Simulation summary

lanthanum(III) oxide (space group Pnma, #62) | DFT-r2SCAN | average volume per atom: 15.8 Å³ per atom; vs experimental value: La2O3 (Ia-3): volume = 18.62 Å³/atom (diffraction)
SnGe4Se5 (space group C2/m, #12), +1% [100] uniaxial strain | DFT-PBEsol | average volume per atom: 22.5 Å³ per atom
Pd3Bi2Se2 (space group C2/m, #12), -1.5% [001] uniaxial strain | DFT-r2SCAN | average volume per atom: 22.3 Å³ per atom
TiW3Si2C6 (space group P3m1, #156) | MACE-MPA-0 (machine-learned potential) | average volume per atom: 12.0 Å³ per atom
C2H6Br5SeTa (space group Cmc21), at 1 GPa | r2SCAN+rVV10+SOC | average volume per atom: 18.3 Å³ per atom
Mo5CuAl4 (space group P4/mmm, #123) | BEEF-vdW | average volume per atom: 15.2 Å³ per atom
BaMgSbH (space group P4/nmm) | DFT-HSE06 | average volume per atom: 25.6 Å³ per atom
MnAl6Ge2 (space group P-62m, #189) | r2SCAN+rVV10 | average volume per atom: 15.7 Å³ per atom
RhPb2 (space group Fddd, #70) | DFT-r2SCAN | average volume per atom: 22.6 Å³ per atom; vs experimental value: RhPb2 (I4/mcm): volume = 21.64 Å³/atom (diffraction)
SiI3At (space group Pmn2_1, #31) | r2SCAN+D3(BJ) | average volume per atom: 44.5 Å³ per atom
Ti2MnIr2PdMg2 (space group P-4m2, #115) | PET-OMat-S (machine-learned potential) | average volume per atom: 14.9 Å³ per atom
ZrSi5N8 (space group I-4, #82) | GFN1-xTB (tight binding) | average volume per atom: 11.0 Å³ per atom